Computed values

According to PBEsol+U, sphalerite ZnSe (-1.5% uniaxial strain along [111]) has a volume of 22.4 Å³ per atom. In the lab, unstrained ZnSe (F-43m) shows a volume of 22.76 Å³/atom (diffraction). At the PET-MAD-S 1.6 (machine-learned potential) level, HfSi₂C₃ (space group Pmm2) (remark: without LO-TO splitting) shows a highest zone-center phonon of 853 cm⁻¹. At the r2SCAN+rVV10 level, SrPbCl₂I₂ (space group P1̄) shows a formation energy of -1.87 eV per atom. At the r2SCAN+rVV10 level, MgZrCo (space group Cmcm) (at 3 GPa) shows a computed band gap of 0.00 eV. At the HSE level, In₂Se (space group P3̄m1) shows a computed band gap of 0.00 eV. According to HSE, LuAlO3 (space group P21/m) (on the lattice of ScAlO3) has a computed band gap of 6.49 eV. According to PET-OMat-S (machine-learned potential), Sr₂IrNi₂ (space group Immm) has a formation energy of -0.14 eV per atom. At the MS1 level, SrCu (space group R3̄m) shows a density of states within about 0.2 eV of the Fermi level of 0.560 states/eV per atom. At the r²SCAN level, K₃AgBr₂ (space group I4/mmm) shows a volume of 37.7 Å³ per atom. At the GGA-PBEsol level, Ag₂Bi₂SeSF₄ (space group Amm2) (remark: doubtful: the cell and its end members may not have kept one structure) shows an energy of mixing from AgBiSF2 and AgBiSeF2 in the Cmcm structure of 0.762 meV/atom. According to GGA-PBEsol, beta-W-type Nb₃In (-0.5% biaxial strain in the (110) plane) has a computed band gap of 0.00 eV. In the lab, unstrained Nb3In (Pm-3n) shows a band gap of 0 eV (a metal, no gap). At the HISS+SOC level, SrLiSb (space group P-6m2) shows a lowest optical phonon at the zone centre (negative if imaginary) of 89.74 cm⁻¹. At the mBJ level, Pb₃GeSn₂S₂Se₄ (space group Amm2) shows a hole mass (harmonic mean over directions) of 0.223 m_e. According to vdW-DF-cx, Ta2Co (space group I4/mcm) (+2% biaxial strain in the (110) plane) (remark: doubtful: the average over energy may be far from the value at the Fermi level itself, and can even change the other way) has a density of states within about 0.2 eV of the Fermi level of 0.884 states/eV per atom. At the Stillinger-Weber (force field) level, HgZn₂S₂Te (space group P3m1) shows a bulk modulus of 85 GPa. At the DD-r2SCANH level, scheelite ScVO₄ (-1.5% biaxial strain in the (001) plane) shows a computed band gap of 4.43 eV. Experiment gives unstrained ScVO4 (I41/amd) an optical gap of 3.49 eV (77 K, lowest band of the luminescence excitation spectrum).